We ran PBE0 on cubic perovskite BaIrO₃ and found that its volume is 12.9 Å^3/atom. As measured, BaIrO3 (Pm-3m) has a volume of 13.79 Å³/atom (diffraction).

We ran HSE06 on C15 LuRh₂ and found that its volume is 16.9 Å^3/atom. When it is measured, the volume is 16.99 Å³/atom (diffraction).

When trogtalite (CoSe₂) is calculated with AM05, the volume is 15.7 Å^3/atom. Experiment gives it a volume of 16.76 Å³/atom (diffraction).

We ran PBEsol, at 300 K with vibrations, on the crystal relaxed again in that on calcite-type NiCO₃ and found that its volume is 8.9 Å^3/atom. Experimentally, NiCO3 (R-3c) has a volume of 8.98 Å³/atom (diffraction).

We ran optB88-vdW on orthorhombic ZnSb and found that its volume is 25.1 Å^3/atom. Experimentally, it has a volume of 24.41 Å³/atom (diffraction).

We ran vdW-DF3-opt2 on Mn2Mo3O8 (P63mc) and found that its volume is 11.3 Å^3/atom. As measured, it has a volume of 11.48 Å³/atom (293 K, diffraction).

When cubic Ag₃PO₄ is calculated with LDA, the volume is 12.7 Å^3/atom. Measurements on it find a volume of 13.68 Å³/atom (diffraction).

When ErSi₂ (P6/mmm, hexagonal) is calculated with revPBE, the volume is 19.1 Å^3/atom.

When Mn₃O₄ (I4₁/amd, tetragonal) is calculated with PBE, the volume is 11.3 Å^3/atom. In the lab, it shows a volume of 11.25 Å³/atom (295 K, diffraction).

When MnPS₃ (C2/m, monoclinic) is calculated with HSE06, the volume is 23.5 Å^3/atom.

When hawleyite (CdS) is calculated with AM05, the volume is 24.9 Å^3/atom. When it is measured, the volume is 24.81 Å³/atom (diffraction).

When δ′-LiAl₃ (Pm-3m, cubic) is calculated with BLYP, the volume is 17.0 Å^3/atom.

When BSb (F-43m) is calculated with PBE, the volume is 18.3 Å^3/atom.

We ran OFR2 on rock-salt HfN (Fm-3m) and found that its volume is 11.5 Å^3/atom. As measured, it has a volume of 11.53 Å³/atom (diffraction).

When wurtzite CdSe (P63mc) is calculated with rVV10, the volume is 30.0 Å^3/atom. In experiments on it, the volume is 28.05 Å³/atom (diffraction).

We ran PBEsol on rock-salt VO (Fm-3m, cubic) and found that its volume is 9.2 Å^3/atom. Experiment gives it a volume of 8.57 Å³/atom (diffraction).

When delta-NaAsSe₂ is calculated with AM05, the volume is 27.2 Å^3/atom. In experiments on it, the volume is 26.13 Å³/atom (diffraction).

We ran PET-OMATPES (a learned potential that was trained on r2SCAN), at its own relaxed structure and not DFT's on chiolite Na₅Al₃F₁₄ and found that its volume is 11.3 Å^3/atom. Experiment gives it a volume of 11.63 Å³/atom (diffraction).

We ran vdW-DF2 on K₂EuSiSe₅ (P2₁/c, monoclinic) and found that its volume is 30.9 Å^3/atom. Experiment gives it a volume of 28.44 Å³/atom (171 K, diffraction).

When YMnO₃ (P6₃cm, hexagonal) is calculated with revTPSS, the volume is 12.4 Å^3/atom. When it is measured, the volume is 12.41 Å³/atom (293 K, diffraction).

We ran PBEsol on TmAu₂ (I4/mmm, tetragonal) and found that its volume is 19.5 Å^3/atom. In the lab, it shows a volume of 19.69 Å³/atom (diffraction).

When frankdicksonite (BaF₂) is calculated with vdW-DF-cx, the volume is 19.6 Å^3/atom. Experiment gives BaF2 (Fm-3m) a volume of 19.86 Å³/atom (diffraction).

We ran PBE on Rb₃Ti₃O(PO₄)₃(P₂O₇) (Pca2₁, orthorhombic) and found that its volume is 14.4 Å^3/atom.

When γ-CuI is calculated with PBE+D3, the volume is 26.6 Å^3/atom. As measured, it has a volume of 27.74 Å³/atom (diffraction).